{"compound": "Ta3Ni2Ga", "space_group": "C2/m", "method": "r2SCAN", "mass density [g/cm³]": 13.89, "energy above the convex hull of competing phases [meV per atom]": 8, "cohesive energy Ec [eV atom⁻¹]": 6.32, "N(EF) [per eV per atom]": 0.62}
{"compound": "HoCrO4", "space_group": "I41/amd, #141", "method": "r²SCAN+U", "mass density [g/cm³]": 6.01, "energy above the convex hull of competing phases [meV per atom]": -14}
{"compound": "Mg3TeO5", "space_group": "P-1, #2", "method": "the learned potential PET-MAD, at its own relaxed structure and not DFT's", "MLIP-relaxed volume [Å³ per atom]": 11.66, "ML-potential energy of formation for structures optimised with the same potential [eV atom⁻¹]": -2.281, "ML-potential decomposition energy (negative if stable, all structures relaxed with the same potential) [meV per atom]": 102}
{"compound": "Li2MgCdHfO5", "space_group": "Cm, #8", "method": "HSE06", "calculated minimum direct band gap [eV]": 4.46, "calculated energy gap including spin-orbit interaction [eV]": 4.43}
{"compound": "BaTcO3", "space_group": "Pm-3m, #221", "system": "(210) face", "method": "r2SCAN", "surface energy [J/m²]": 1.55}
{"compound": "MgS", "space_group": "I4/mcm, #140", "measured": "MgS (rock-salt, Fm-3m): electronic permittivity 5.11", "method": "r2SCAN", "high-frequency dielectric constant ε∞ (r2SCAN)": 3.67}
{"compound": "Zn2Co3IrS8", "space_group": "R-3m, #166", "system": "(01-15) face, no spin", "method": "r2SCAN", "surface energy [J/m²]": 1.14}
{"compound": "CuBS2", "space_group": "P-42m", "method": "r2SCAN", "shear elastic modulus [GPa]": 18, "elastic modulus (E) [GPa]": 46}
{"compound": "YAu3P2", "space_group": "Cm, #8", "method": "r²SCAN+rVV10", "mass density [g/cm³]": 9.75, "energy above the convex hull of competing phases [meV per atom]": 86, "cohesive energy Ec [eV atom⁻¹]": 4.39, "N(EF) [per eV per atom]": 0.24}
{"compound": "KNbF6", "space_group": "Fm-3m, #225", "measured": "KNbF6 (P-4c2): volume 16.85 Å³/atom (diffraction)", "method": "AFQMC on the volume (with the RPA's size correction)", "equilibrium volume V0 from auxiliary-field QMC [Å³ per atom]": 22.86, "volume correction ΔV/V from AFQMC [%]": -2.9}
{"compound": "Cs5LuNi4O10", "space_group": "I-4, #82", "method": "r2SCAN", "E_form [eV atom⁻¹]": -1.54}
{"compound": "MnRhO2(SeO3)", "space_group": "P-1, #2", "method": "r²SCAN+U+rVV10", "calculated minimum direct band gap [eV]": 0.91}